How well do first-principles methods describe Zr5Al4 (P63/mcm)?

Lattice constant c. Calculations give 5.792 Å with DFT (r2SCAN). Measurements give 5.775 Å (hexagonal Ti5Ga4-type, 300 K, powder XRD) and 5.81 Å.

Formation energy. Calculations give -0.428 eV/atom with PET-OMat-S (machine-learned potential), -0.454 eV/atom with r2SCAN+rVV10, -0.479 eV/atom with hybrid DFT (HSE06), -0.464 eV/atom with r2SCAN+D3(BJ)-ATM, -0.428 eV/atom with DFT-PBEsol and -0.455 eV/atom with DFT (r2SCAN). Measurements give -468 kJ/mol, or -0.5389 eV/atom (formation enthalpy, Knudsen effusion).

Lattice constant a. Calculations give 8.436 Å with DFT (r2SCAN). In the lab it is 8.447 Å.